Computed values

crystal & symmetry & system & method & remark & result & expt. \\
\hline
ordered In0.5Ga0.5Sb & P3m1, No. 156 & (11-20) face, 8.9 Å thick film & PET-MAD-S 1.6 (machine-learned potential) & - & surface energy per unit area 0.42 J m⁻² & - \\
Sb2SSeTe & R3m, No. 160 & isolated sheet, number of layers: 2 & HSE06@PBE & doubtful & VBM depth below vacuum 5.16 eV & - \\
TaTiCN & P4/mmm, No. 123 & Hf(Ti), 1 out of 8 & PET-OMAD-S (machine-learned potential) & - & substitution energy 0.17 eV & - \\
MnCo2 & P-3m1 & - & DFT-LDA & - & ΔEf 0.00 eV atom⁻¹ & - \\
GaAlNP & P3m1, No. 156 & (11-20) face, 5.2 Å thick film & HSE03 & - & calculated band gap 1.83 eV & - \\
hafnium titanium carbide Hf2TiC3 & Immm, No. 71 & (001) face, 19.1 Å thick film & r2SCAN meta-GGA & - & calculated band gap 0.00 eV & - \\
yttrium scandium indium nitride Y2Sc2InN5 & C2/m, No. 12 & (100) face, 18.8 Å thick film & DFT-LDA & - & average nearest-neighbour interatomic distance 2.197 Å; extent of the slab's atomic coordinates along the surface normal 17.53 Å; minimum interatomic distance 1.988 Å & - \\
TiAl & P-6m2 & (11-20) surface, 7.1 Å film & MACE-MPA-0 (machine-learned potential) & - & surface energy per unit area 1.55 J m⁻² & - \\
ordered Sc0.5In0.5N & P4/mmm, No. 123 & (110) face, 11.5 Å thick film & r2SCAN+D3(BJ)-ATM & - & calculated band gap 0.39 eV & - \\
α-YbH2 & - & (110) face, 8.9 Å thick film & r2SCAN meta-GGA & doubtful: it includes the strain energy of another functional's geometry & surface energy per unit area 1.00 J m⁻² & - \\
CaFCl & P6_3/mmc, No. 194 & (11-20) face, 3.9 Å thick film & r2SCAN meta-GGA & - & conduction band minimum below the vacuum level 2.22 eV & - \\
InGaSSe & R3m, No. 160 & - & rSCAN & - & electron effective mass 0.15 m_0 & - \\
PbSiC2 & P-4m2, No. 115 & Ge(Si), 1 out of 8 & vdW-DF2 & - & calculated maximum gap around the Fermi energy 1.031 eV; calculated HOMO-LUMO energy gap ΔEHL 1.031 eV & - \\
KLuF4 & R-3m & - & PET-MAD-S 1.6 (machine-learned potential) & without LO-TO splitting & ω_max(Γ) 464 cm⁻¹ & - \\
hafnium tin selenide HfSn2Se6 & C2/m, No. 12 & neutral V(Se) (next to 1 Hf and 2 Sn), 27-atom host supercell & PBE+D3(BJ) & - & average outward displacement of the defect's nearest neighbors 0.269 Å; greatest distance moved by any host atom 0.340 Å & - \\
Cd2Sn2Hg4Te7S & I4/mmm, No. 139 & - & DFT (PBE) & - & ΔEf -0.15 eV atom⁻¹ & - \\
LiAsSe2 & C2/m, No. 12 & (110) face, 16.3 Å thick film & HSE06+D3(BJ) & - & VBM depth below vacuum 5.32 eV & - \\
TaNbAs2 & Imm2 & (010) surface, 3.4 Å film & LAK & doubtful: it includes the strain energy of another functional's geometry & surface energy per unit area 1.55 J m⁻² & - \\
Ni & - & - & DFT (PBEsol) & - & mean density of states in a window of roughly ±0.4 eV centred on EF 1.523 states/eV per atom; spin polarization near the Fermi level -65.80 %; maximum site-projected spin moment 0.635 μB; direction-averaged ωp 7.220 eV; ⟨ρλ⟩ (orientational average) 3.911 10⁻¹⁶ Ω m² & ordered moment = 0.62 μB (for Ni, neutron scattering), plasma energy = 4.88 eV (Drude fit by eye to infrared optical constants); Ni (Fm-3m): product of resistivity and mean free path = 18.3 10⁻¹⁶ Ω m² (film, 295 K, by Fuchs' model, Fuchs-Sondheimer fit of resistivity against thickness) \\
6R-CaSi2 & R-3m & (11-20) surface, 5.8 Å film & DFT (PBEsol) & - & surface energy per unit area 0.90 J m⁻² & - \\
WGeSi & I4mm & (100) surface, 8.1 Å film & DFT (PBEsol) & - & surface energy per unit area 2.55 J m⁻² & - \\
CuPt-type GaAs0.5Sb0.5 & - & (11-20) face, 6.4 Å thick film & PBE+D3(BJ) & doubtful: it includes the strain energy of another functional's geometry & surface energy per unit area 0.69 J m⁻² & - \\
gallium arsenide GaAs & - & neutral V(As), 32-site supercell, μ_Ga at the Ga-rich limit & DFT-LDA & doubtful: it includes the strain energy of another functional's geometry & ΔEf 3.10 eV & - \\
SnGeSSe3 & P3m1, No. 156 & neutral S(i), 24-atom simulation cell, with respect to the elemental phases & PBE+D3(BJ) & doubtful: a reported test of magnetic order or of stability may not show what is said of it & ΔEf 0.22 eV & - \\